Computed values

Task: estimate the rVV10 result for chalcopyrite CuFeS₂.
Answer: longitudinal speed of sound 5.03 km/s, transverse speed of sound 2.35 km/s and Debye temperature 298 K
Experimentally, CuFeS2 (I-42d) has a longitudinal speed of sound of 4.72 km/s (tetragonal chalcopyrite, ceramic, 300 K, ultrasonic 5 MHz transducer), a transverse speed of sound of 2.536 km/s (tetragonal chalcopyrite, ceramic, 300 K, ultrasonic 5 MHz transducer) and a Debye temperature of 319 K (tetragonal chalcopyrite, ceramic, 300 K, from elastic constants, derived from ultrasonic sound velocities).

Task: estimate the BLYP result for 3C-SiC (F-43m).
Answer: longitudinal speed of sound 12.0 km/s, transverse speed of sound 7.80 km/s and Debye temperature 1147 K
Experiment gives it a longitudinal speed of sound of 11.2 km/s (cubic) and a Debye temperature of 1200 K (3C, quoted as acoustic-phonon Debye temperature, approximate). Experiment gives SiC (phase not stated) a transverse speed of sound of 7700 m/s (ceramic, hot-pressed).

Q: What does DFT (LDA) give for skutterudite CoSb₃?
A: The longitudinal speed of sound is 4.91 km/s, the transverse speed of sound is 2.89 km/s and the Debye temperature is 338 K.
When it is measured, the longitudinal speed of sound is 4.623 km/s, the transverse speed of sound is 2.83 km/s (skutterudite, 298 K, 99% dense) and the Debye temperature is 307 K (from the speed of sound).

Q: What does DFT-PBE give for SrAuSi3 (I4mm)?
A: The longitudinal speed of sound is 4.66 km/s, the transverse speed of sound is 2.53 km/s and the Debye temperature is 310 K.
In experiments on SrAuSi3 (I4mm), the Debye temperature is 410 K (polycrystal, calorimetric, low-temperature specific heat).

Task: estimate the BEEF-vdW result for Si.
Answer: longitudinal speed of sound 8.80 km/s, transverse speed of sound 5.34 km/s and Debye temperature 640 K
Measurements on it find a longitudinal speed of sound of 8.95 km/s (298 K, isotropic average from elastic moduli), a transverse speed of sound of 5.4 km/s and a Debye temperature of 625 K (diamond type).

Q: What does DFT (LDA) give for stibnite Sb₂S₃?
A: The longitudinal speed of sound is 3.63 km/s, the transverse speed of sound is 2.05 km/s and the Debye temperature is 233 K.
Experiment gives Sb2S3 (Pnma) a Debye temperature of 310 K (orthorhombic).

Task: estimate the BEEF-vdW result for epsilon-FeSi (P2₁3, #198).
Answer: longitudinal speed of sound 8.06 km/s, transverse speed of sound 4.78 km/s and Debye temperature 709 K
In the lab, it shows a Debye temperature of 680 K (single crystal, from elastic constants, from measured low-temperature elastic constants).

Task: estimate the vdW-DF2 result for titanium nitride (TiN).
Answer: longitudinal speed of sound 9.58 km/s, transverse speed of sound 5.70 km/s and Debye temperature 868 K
Measurements on it find a longitudinal speed of sound of 9.4 km/s (Brillouin scattering), a transverse speed of sound of 5.72 km/s (Brillouin scattering) and a Debye temperature of 650 K.

Task: estimate the r2SCAN+D4 result for pyrochlore Nd₂Zr₂O₇.
Answer: longitudinal speed of sound 6.93 km/s, transverse speed of sound 3.88 km/s and Debye temperature 535 K
As measured, Nd2Zr2O7 (Fd-3m) has a Debye temperature of 514 K (pyrochlore, powder, calorimetric, heat capacity).

Q: What does RPBE give for cubic intermetallic TiFe (Pm3̄m, #221)?
A: The longitudinal speed of sound is 6.89 km/s, the transverse speed of sound is 3.84 km/s and the Debye temperature is 534 K.
As measured, it has a Debye temperature of 529 K (CsCl type, Mossbauer lattice temperature from 78-295 K slope, bare Fe atom mass assumed, 57Fe Mossbauer recoil-free fraction).

Task: estimate the rev-vdW-DF2 result for fluorite CdF₂ (Fm3̄m, #225).
Answer: longitudinal speed of sound 4.76 km/s, transverse speed of sound 2.18 km/s and Debye temperature 302 K
In experiments on it, the longitudinal speed of sound is 4.829 km/s (fluorite, 295 K, Hill average of single-crystal constants, ultrasonic pulse), the transverse speed of sound is 2.26 km/s (fluorite, 295 K, Hill average of single-crystal constants, ultrasonic pulse) and the Debye temperature is 328 K.

Task: estimate the r2SCAN+D3 result for rhombohedral Bi2Te3 (R-3m).
Answer: longitudinal speed of sound 2.64 km/s, transverse speed of sound 1.55 km/s and Debye temperature 151 K
Measurements on Bi2Te3 (R-3m) find a longitudinal speed of sound of 2.8 km/s (polycrystal, 300 K, resonant ultrasound), a transverse speed of sound of 1.55 km/s (polycrystal, 300 K, resonant ultrasound) and a Debye temperature of 155 K (rhombohedral).

Task: estimate the r2SCAN+rVV10 result for Y3Fe5O12 (Ia-3d).
Answer: longitudinal speed of sound 7.18 km/s, transverse speed of sound 3.80 km/s and Debye temperature 557 K
Measurements on it find a longitudinal speed of sound of 7.193 km/s (garnet, 293 K, Hill average of single-crystal elastic constants, ultrasonic pulse), a transverse speed of sound of 3.87 km/s (garnet, single crystal) and a Debye temperature of 472 K (garnet, powder, Fe at tetrahedral 24d site, from recoil-free fraction, Mössbauer absorption area).

Q: What does DFT-PBE give for CrP4 (C2/c)?
A: The longitudinal speed of sound is 8.15 km/s, the transverse speed of sound is 5.07 km/s and the Debye temperature is 664 K.

Task: estimate the DFT-PBE result for ZnTe (F-43m).
Answer: longitudinal speed of sound 3.67 km/s, transverse speed of sound 2.04 km/s and Debye temperature 217 K
When it is measured, the longitudinal speed of sound is 3.8 km/s (298 K) and the Debye temperature is 223 K (zincblende, from elastic constants, low-temperature limit).

Q: What does MS2 give for half-Heusler LuPtBi (F-43m)?
A: The longitudinal speed of sound is 3.55 km/s, the transverse speed of sound is 1.88 km/s and the Debye temperature is 218 K.
Experimentally, it has a Debye temperature of 190 K (cubic half-Heusler, calorimetric, specific heat).

Q: What does revPBE+D3 give for hexagonal ReB₂ (P6₃/mmc, #194)?
A: The longitudinal speed of sound is 7.63 km/s, the transverse speed of sound is 4.77 km/s and the Debye temperature is 751 K.
Experimentally, it has a Debye temperature of 731 K (hexagonal ReB2 type, 295 K, from elastic constants, resonant ultrasound spectroscopy).

Task: estimate the RPBE result for cubic cerium boride (CeB₆) (Pm3̄m, #221).
Answer: longitudinal speed of sound 8.11 km/s, transverse speed of sound 4.90 km/s and Debye temperature 716 K
Experimentally, it has a Debye temperature of 390 K.

Q: What does revPBE+D3 give for rutile NiF₂ (remark: D3 may have made this false)?
A: The longitudinal speed of sound is 5.77 km/s, the transverse speed of sound is 2.79 km/s and the Debye temperature is 401 K.
As measured, NiF2 (P42/mnm) has a longitudinal speed of sound of 6.147 km/s (rutile, 300 K, isotropic Hill average from single-crystal elastic constants, ultrasonic pulse), a transverse speed of sound of 3.088 km/s (rutile, 300 K, isotropic Hill average from single-crystal elastic constants, ultrasonic pulse) and a Debye temperature of 461.9 K (rutile, 300 K, from elastic constants, from Hill average sound velocities at room temperature, ultrasonic pulse).

Q: What does vdW-DF2 give for orthorhombic barium iron selenide (BaFe₂Se₃) (Pnma, #62)?
A: The longitudinal speed of sound is 3.08 km/s, the transverse speed of sound is 1.63 km/s and the Debye temperature is 177 K.
In experiments on BaFe2Se3 (Pnma), the Debye temperature is 183 K (polycrystal, calorimetric, T^3 term of a T^3 + T^5 fit to low-temperature heat capacity).

Task: estimate the RPBE result for cubic yttrium gallium oxide (Y₃Ga₅O₁₂) (Ia3̄d, #230).
Answer: longitudinal speed of sound 6.66 km/s, transverse speed of sound 3.73 km/s and Debye temperature 535 K
In the lab, it shows a Debye temperature of 585 K (garnet, from elastic constants).

Task: estimate the rev-vdW-DF2 result for ferroselite (FeSe₂).
Answer: longitudinal speed of sound 5.93 km/s, transverse speed of sound 3.64 km/s and Debye temperature 468 K
Measurements on it find a Debye temperature of 366 K (calorimetric, low-temperature limit).

Task: estimate the PBE+U result for olivine Co₂SiO₄.
Answer: longitudinal speed of sound 6.59 km/s, transverse speed of sound 3.36 km/s and Debye temperature 500 K
Experiment gives it a longitudinal speed of sound of 7.004 km/s (olivine, single crystal, 298 K, Hill average of single-crystal constants, resonance), a transverse speed of sound of 3.621 km/s (300 K, isotropic average from elastic moduli) and a Debye temperature of 551 K (300 K, from elastic constants).

Q: What does DFT-PBEsol give for tetragonal Na₂Ti₂Sb₂O (I4/mmm, #139)?
A: The longitudinal speed of sound is 4.35 km/s, the transverse speed of sound is 2.27 km/s and the Debye temperature is 276 K.
Experimentally, it has a Debye temperature of 209 K (calorimetric, low-temperature heat capacity fit).